Computed values

## Ti4H5 (P-42m)
DFT-r2SCAN results
magnetization M: 0.00 μB/atom

## Sm2Os2Al (Immm)
DFT-PBEsol results
f-electron excitation energy to the unoccupied bands in the Hubbard-I approximation: 4.9 eV

## (10-1) C14S4F8 surface (P2_1/c)
r2SCAN+D4 results
surface energy γ: 0.09 J/m2

## Rh4InAs3 (Imm2)
DFT-r2SCAN results
enthalpy of formation: -0.55 eV atom⁻¹

## Zn3MnS4 (P3m1)
DFT-r2SCAN results
volume per atom: 20.0 Å³ per atom

## C12TeF10 (P2_1)
r2SCAN+D4 results
ρ_calc: 2.51 g/cc
decomposition energy (negative if stable): 422 meV per atom

## (001) ThMo2Si2C surface (P4/mmm)
DFT-r2SCAN results
work function φ: 3.00 eV

## Ca2Mg(BO3)2 (C2/m)
DFT-r2SCAN results
volume per atom: 10.3 Å³ per atom

## Mn3Se2S4 (P3m1)
DFT-HSE06 results
volume per atom: 22.8 Å³ per atom

## ordered ZnSe0.2S0.8 (I-4m2), temperature: 1200
PET-MAD, by classical dynamics results
mean CLTE, 300 K to 1200 K (MD, universal potential): 10.4 ×10⁻⁶ K⁻¹

## SrAl2Sb2O7 (R-3)
DFT-HSE06 results
calculated bandgap: 4.45 eV

## AlAsO4·H2O (P-1)
DFT-HSE06 results
calculated bandgap: 5.82 eV

## NaScTiO4 (Pmc2_1)
DFT-HSE06 results
calculated bandgap: 4.26 eV

## RbLiPbO3 (Cmcm)
DFT-r2SCAN results
r2SCAN high-frequency relative permittivity: 3.80

## eta2-CuAl (C2/m)
DFT-r2SCAN results
volume per atom: 13.7 Å³ per atom
observed: volume = 14.03 Å³/atom (diffraction)

## (001) Cu4TiS4 surface (I-42m)
DFT-r2SCAN results
surface energy γ: 0.35 J/m2